First-principles data

DFT-r2SCAN run on Pd8 S1 Se1 in #81 finished: theoretical VBM–CBM gap = 0.00 eV
r2SCAN+D3(BJ) run on Mo3 S1 Se7 Ti1 in #8, at 4 GPa finished: theoretical VBM–CBM gap = 0.00 eV
DFT-HSE06 run on Hg4 Se7 Te1 Zn4 in #156 finished: theoretical VBM–CBM gap = 0.00 eV
MN15 run on MgNb2S4 in Pnnm finished: theoretical VBM–CBM gap = 2.39 eV
DFT-HSE06 run on Al6 As5 Ga1 P2 in #44 finished: theoretical VBM–CBM gap = 2.10 eV
DFT-HSE06 run on CdSnSTe in P2/m finished: theoretical VBM–CBM gap = 0.00 eV
DD-r2SCANH run on Ca1 Cl6 Cs1 Sb1 in #149, +1% biaxial strain in the (0001) plane finished: theoretical VBM–CBM gap = 5.97 eV
DFT-HSE06 run on inverse perovskite Sr3SnO finished: theoretical VBM–CBM gap = 0.22 eV
DFT-HSE06 run on Ge1 Mn4 Nb2 Si1 in #123 finished: theoretical VBM–CBM gap = 0.00 eV
r2SCAN+rVV10 run on Mo4 S1 Se3 Te4 in #8, +2.4% shear strain between [010] and [100] finished: theoretical VBM–CBM gap = 0.65 eV
vdW-DF2 run on PtCuGaCd in F-43m finished: theoretical VBM–CBM gap = 0.00 eV
M06-SX run on potassium hexafluoroaluminate in #87 finished: theoretical VBM–CBM gap = 9.19 eV
DFT-HSE06 run on rhombohedral barium bismuthate, -1% uniaxial strain along [0001] finished: theoretical VBM–CBM gap = 1.01 eV
B3LYP run on Hf1 S6 Sn1 Ti1 in #156 finished: theoretical VBM–CBM gap = 1.69 eV
DFT-HSE06 run on sodium niobium oxide in #99 finished: theoretical VBM–CBM gap = 3.14 eV; vs measured: NaNbO3 (Pbcm): optical gap 3.5 eV (at an unstated temperature, by electron energy-loss spectroscopy, on a polycrystal)
OFR2 run on chalcopyrite CuGaS2 in I-42d, +1.5% uniaxial strain along [100], other dimensions held finished: theoretical VBM–CBM gap = 0.82 eV; vs measured: unstrained CuGaS2 (chalcopyrite, I-42d): band gap 2.5 eV
HSE12 run on Fe6 Ir1 Si1 in #166 finished: theoretical VBM–CBM gap = 0.00 eV
r2SCAN+rVV10 run on B1 Ga1 N1 Sb1 in #156, at 4.5 GPa finished: theoretical VBM–CBM gap = 0.00 eV
CAM-B3LYP run on Cd2 Mn2 S1 Se3 in #1, +2.4% uniaxial strain along [001] finished: theoretical VBM–CBM gap = 4.91 eV
DFT-HSE06 run on C15 LaOs2 in Fd-3m finished: theoretical VBM–CBM gap = 0.00 eV; vs measured: band gap 0 eV (C15, a metal, no gap)
DFT-PBEsol run on Y4AsP2Sb in Imma, Imma order with 46% unlike pairs finished: theoretical VBM–CBM gap = 0.00 eV
HSEsol run on Na2 Se3 Si1 in #14 finished: theoretical VBM–CBM gap = 2.93 eV
MS2 run on Al5 Ir1 in #123 finished: theoretical VBM–CBM gap = 0.00 eV
SCAN run on Al2 Ni9 Si1 in #123, at 1.5 GPa finished: theoretical VBM–CBM gap = 0.00 eV